| formula | symmetry | system | functional | result | experimental value |
|---|---|---|---|---|---|
| orthorhombic LaGaO3 | - | - | DFT (PBEsol) | lattice constant a 5.497 Å; lattice constant b 7.766 Å; lattice constant c 5.500 Å; density 7.259 g/cm³; mean distance to the nearest neighbour 2.063 Å; shortest distance from La to its first shell of neighbours 2.394 Å | a = 3.875 Å (perovskite, on the paper's own axes), density 7.208 g/cm³ (perovskite, from unit-cell volume) |
| BaMn2Sn2 | I4/mmm | strained +0.75% in shear between [100] and [001] | DFT (r2SCAN) | lowest optical phonon at the zone centre (negative if imaginary) 40.80 cm⁻¹ | - |
| W4Al3 | I4/mmm | - | MS0 | computed band gap 0.00 eV | - |
| MoO3 | P63 | - | SCAN | computed smallest direct gap 2.943 eV | MoO3 (orthorhombic alpha-MoO3, Pnma): smallest direct gap 3.2 eV (nanostructure, diffuse reflectance spectroscopy) |